Calculated properties

Calculations on a (110) slab of FeCo (approx. thickness 10 Å, Ti instead of the outermost Fe) with DFT (PBEsol) yield an average nearest-neighbor distance of 2.398 angstrom, a thickness d from the bottommost to the topmost atom of 8.444 angstrom and a substituent–host nearest-neighbor distance in the film of 2.456 angstrom.

With PBE+rVV10L, we obtain for a V_C^0 center in AlInTi4C2 (P-6m2) (supercell of 32 atoms) a DOS within ~0.4 eV of EF of 0.465 states/eV per atom.

Calculations on germanium-III with GFN1-xTB (tight binding) yield a computed band-gap energy of 0.57 eV.

With DFT (PBEsol), we obtain for a Hf_Y center in yttrium niobate (YNbO4) (P2_1) (1 out of 4) (remark: doubtful: the moment doesn't fit the electron count, so bands are partly filled on this k-mesh) a total spin moment per cell of 0.583 Bohr magnetons and a largest local spin magnetic moment μ_spin of 0.072 Bohr magnetons.

Calculations on W2SiGe (Pmm2) with DFT (PBE) yield a lattice parameter along the a axis of 3.179 angstrom, a b-axis length of 3.554 angstrom and a lattice parameter c of 5.524 angstrom.

With LAK, we obtain for Ag2BC (P-6m2) a computed band-gap energy of 0.00 eV.

Calculations on a Pb_Sc center in AlScN2 (R-3m) (+2% biaxial strain in the (0001) plane (cubic {111}), 1 in 8 substituted) with DFT (PBE) yield a computed largest eigenvalue gap in the neighborhood of the Fermi level of 0.868 eV and a computed energy gap between occupied and unoccupied states of 0.000 eV.

With DFT (PBEsol), we obtain for a V_P^0 center in AlGa3PAs3 (R3m) (supercell of 32 atoms) a computed energy gap between occupied and unoccupied states of 0.000 eV.

With DFT (PBEsol), we obtain for the (110) surface of InScYN3 (I4mm) (t_film = 9.4 Å) a CBM depth below vacuum of 2.88 eV.

With SevenNet-l3i5+D3(BJ) (machine-learned potential), we obtain for Mg2BrCl3 (C2/m) a mean atomic volume of 23.5 Å^3/atom.

With DFT (PBEsol), we obtain for BeZnGe2As2P2 (C2) a mean atomic volume of 19.8 Å^3/atom.

With DFT (PBEsol), we obtain for the (101) surface of NiCoSi4 (P4/mmm) (t_film = 12.3 Å) an average nearest-neighbor distance of 2.284 angstrom, an extent of the slab's atomic coordinates along the surface normal of 10.60 angstrom and a shortest interatomic contact of 2.251 angstrom.

With RPBE, we obtain for the (10-10) surface of wurtzite aluminum nitride (P6_3mc) (t_film = 10.8 Å) a CBM depth below vacuum of 2.80 eV. When AlN (wurtzite, P63mc) is measured, the electron affinity is 1.9 eV (298 K).

With PBEsol+D3, we obtain for Sb substituting for S (site 1 of 3) in ZnS (R3m) (1 in 12) (remark: doubtful: the moment doesn't fit the electron count, so bands are partly filled on this k-mesh) a total spin moment per cell of 0.555 Bohr magnetons and a largest local spin magnetic moment μ_spin of 0.264 Bohr magnetons.

With DFT (PBE), we obtain for a V_Mg^0 center (site 6 of 7) in Mg14SiBi (Amm2) (supercell of 32 atoms) an avg. 1NN radial relaxation around the defect (+ outward, − inward) of -0.161 angstrom and a largest displacement of a host atom of 2.563 angstrom.

With DFT (PBE), we obtain for a V_Si^0 center (site 5 of 7) in SnSi7Ge8 (P1) (supercell of 32 atoms) a computed energy gap between occupied and unoccupied states of 0.000 eV.

With rev-vdW-DF2, we obtain for a Sn_Ga center (site 1 of 3) in Ga3InS4 (P3m1) (1 out of 12) (remark: doubtful: it includes the strain energy of another functional's geometry) a substitutional energy of 1.67 eV.

With DFT (PBEsol), we obtain for a neutral O interstitial in zinc-blende GaP (F-43m) (32-atom cell) a largest displacement of a host atom of 0.466 angstrom.

Calculations on the (11-20) surface of Si3GeSn2 (P3m1) (H-terminated 4.2 Å slab) with hybrid DFT (HSE06) yield a computed band-gap energy of 2.69 eV.

With PET-OMat-S (machine-learned potential), we obtain for a neutral Te vacancy (site 2 of 2) in Mo2SSeTe2 (P3m1) (24-atom cell, from the pure elements) (remark: doubtful: it includes the strain energy of another functional's geometry) an energy of formation of 2.21 eV.

With DFT (LDA), we obtain for a 2D sheet of boron nitride (BN) a CBM depth below vacuum of 1.48 eV.

Calculations on Pb substituting for In in CuPt-ordered InGaP2 (R3m) (1 in 7) with DFT (LDA) (remark: doubtful) yield a total spin moment per cell of 0.232 Bohr magnetons and a largest local spin magnetic moment μ_spin of 0.063 Bohr magnetons.

With DFT (PBEsol), we obtain for the (111) surface of face-centered cubic palladium (t_film = 8.9 Å) an average nearest-neighbor distance of 2.734 angstrom, an extent of the slab's atomic coordinates along the surface normal of 6.698 angstrom and a shortest interatomic contact of 2.728 angstrom.

With DFT (PBE), we obtain for a neutral O vacancy (site 2 of 5) in Ba2Sr2MoRuO8 (Amm2) (28-atom cell, from the pure elements) an energy of formation of 5.07 eV.

Calculations on the (010) surface of TiSiN2O (Cc) (11.6 Å film) with DFT (r2SCAN) yield a CBM depth below vacuum of 3.16 eV.

Calculations on Ni2HfSi2 (I4/mmm) with DFT (PBE) yield a mean atomic volume of 13.6 Å^3/atom.

With DFT (r2SCAN), we obtain for the (010) surface of titanium digermanide (TiGe2) (Immm) (t_film = 5.3 Å) a vacuum work function of 4.28 eV.

With DFT (PBE), we obtain for the (11-20) surface of NbTaC2 (P-6m2) (t_film = 7.6 Å) a vacuum work function of 3.91 eV.

Calculations on ZrTiSi2 (Pmn21) with DFT (PBE) yield a lattice parameter along the a axis of 3.729 angstrom, a b-axis length of 6.769 angstrom, a lattice parameter c of 5.182 angstrom, a ρ of 4.958 g/cm³, an average nearest-neighbor distance of 2.546 angstrom and a shortest interatomic contact of 2.445 angstrom.

With mBJ, we obtain for a Cd_i^0 center in wurtzite cadmium sulphide (supercell of 36 atoms) a largest local spin magnetic moment μ_spin of 0.000 Bohr magnetons.

With DFT (r2SCAN), we obtain for luzonite-type GaIn3As4 (P-43m) a mean atomic volume of 27.0 Å^3/atom.

Calculations on a 2D sheet of 10H-lead(II) iodide (layer count 2) with PBE0@PBE yield a computed band-gap energy of 3.83 eV. Experiment gives PbI2 (R-3m) a band gap of 2.8 eV (film, 2 layers, scanning tunnelling spectroscopy).